Simulation summary

1. ordered Cd<sub>0.75</sub>Zn<sub>0.25</sub>Se (space group P-43m, no. 215): r²SCAN average static dielectric constant 9.8, mean polar optical phonon energy 26 meV, average phonon energy ⟨ħω⟩ 16 meV
2. zinc-blende cadmium telluride (space group F-43m, no. 216): r²SCAN average static dielectric constant 10.5, mean polar optical phonon energy 21 meV, average phonon energy ⟨ħω⟩ 13 meV [expt.: static permittivity = 10.2 (zincblende, 300 K)]
3. iridium pernitride (IrN<sub>2</sub>) (space group P2<sub>1</sub>/c, no. 14): r²SCAN average static dielectric constant 17.2, mean polar optical phonon energy 76 meV, average phonon energy ⟨ħω⟩ 66 meV
4. wurtzite GaP (space group P63mc): r²SCAN average static dielectric constant 11.1, mean polar optical phonon energy 49 meV, average phonon energy ⟨ħω⟩ 31 meV [expt.: GaP (F-43m): static permittivity = 11.11]
5. BaCuSi<sub>2</sub>P<sub>3</sub> (space group P2<sub>1</sub>/m, no. 11): r²SCAN average static dielectric constant 15.4, mean polar optical phonon energy 22 meV, average phonon energy ⟨ħω⟩ 30 meV
6. Sr6GaN5 (space group P63/mcm): r²SCAN average static dielectric constant 14.4, mean polar optical phonon energy 48 meV, average phonon energy ⟨ħω⟩ 29 meV
7. Ba2ZnWO6 (space group Fm-3m): r²SCAN average static dielectric constant 29.3, mean polar optical phonon energy 64 meV, average phonon energy ⟨ħω⟩ 37 meV [expt.: static permittivity = 29.1 (ceramic, at 6.8 GHz, sintered at 1330 C)]
8. ordered CuGaTe<sub>0.5</sub>S<sub>1.5</sub> (space group C2, no. 5): r²SCAN average static dielectric constant 11.1, mean polar optical phonon energy 37 meV, average phonon energy ⟨ħω⟩ 24 meV
9. SnS2 (space group Fd-3m): r²SCAN average static dielectric constant 12.5, mean polar optical phonon energy 33 meV, average phonon energy ⟨ħω⟩ 26 meV [expt.: SnS2 (P-3m1): static permittivity = 6.2 (along c)]
10. ordered AlSb<sub>0.75</sub>As<sub>0.25</sub> (space group P-43m, no. 215): r²SCAN average static dielectric constant 11.3, mean polar optical phonon energy 43 meV, average phonon energy ⟨ħω⟩ 26 meV
11. Ga<sub>7</sub>BN<sub>8</sub> (space group Cm, no. 8): r²SCAN average static dielectric constant 10.3, mean polar optical phonon energy 92 meV, average phonon energy ⟨ħω⟩ 56 meV
12. 3R-silver gallium oxide: r²SCAN average static dielectric constant 10.4, mean polar optical phonon energy 64 meV, average phonon energy ⟨ħω⟩ 41 meV
13. BaSi6N8 (space group Imm2): r²SCAN average static dielectric constant 10.7, mean polar optical phonon energy 63 meV, average phonon energy ⟨ħω⟩ 69 meV
14. ordered Ga<sub>0.25</sub>Al<sub>0.75</sub>N (space group Cm, no. 8): r²SCAN average static dielectric constant 8.5, mean polar optical phonon energy 107 meV, average phonon energy ⟨ħω⟩ 63 meV
15. ordered AlSb<sub>0.5</sub>As<sub>0.5</sub> (space group P-4m2, no. 115): r²SCAN average static dielectric constant 11.0, mean polar optical phonon energy 45 meV, average phonon energy ⟨ħω⟩ 27 meV
16. Cu2CdGeSe3S (space group Cm): r²SCAN average static dielectric constant 13.6, mean polar optical phonon energy 25 meV, average phonon energy ⟨ħω⟩ 19 meV
17. Ag3P11 (space group Cm): r²SCAN average static dielectric constant 11.0, mean polar optical phonon energy 20 meV, average phonon energy ⟨ħω⟩ 32 meV
18. ordered GaAs<sub>0.75</sub>P<sub>0.25</sub> (space group P-43m, no. 215): r²SCAN average static dielectric constant 12.9, mean polar optical phonon energy 39 meV, average phonon energy ⟨ħω⟩ 25 meV
19. mercury beryllium telluride (Hg<sub>3</sub>BeTe<sub>4</sub>) (space group I-42m, no. 121): r²SCAN average static dielectric constant 19.0, mean polar optical phonon energy 13 meV, average phonon energy ⟨ħω⟩ 16 meV
20. alpha-silicon nitride (space group P31c, no. 159): r²SCAN average static dielectric constant 7.7, mean polar optical phonon energy 120 meV, average phonon energy ⟨ħω⟩ 78 meV [expt.: static permittivity = 7.68 (α, CVD, at 35 GHz, density 3.15 g/cm3)]
21. ordered In<sub>0.875</sub>Al<sub>0.125</sub>Sb (space group F-43m, no. 216): r²SCAN average static dielectric constant 16.3, mean polar optical phonon energy 23 meV, average phonon energy ⟨ħω⟩ 16 meV
22. beta-calcium metasilicate (space group P-1, no. 2): r²SCAN average static dielectric constant 7.0, mean polar optical phonon energy 69 meV, average phonon energy ⟨ħω⟩ 57 meV [expt.: static permittivity = 6.17 (wollastonite, 293 K)]
23. ordered AgAlTe<sub>1.5</sub>Se<sub>0.5</sub> (space group C2, no. 5): r²SCAN average static dielectric constant 9.2, mean polar optical phonon energy 30 meV, average phonon energy ⟨ħω⟩ 19 meV
24. ordered CuIn<sub>0.5</sub>Ga<sub>0.5</sub>S<sub>2</sub> (space group I-4, no. 82): r²SCAN average static dielectric constant 10.6, mean polar optical phonon energy 37 meV, average phonon energy ⟨ħω⟩ 25 meV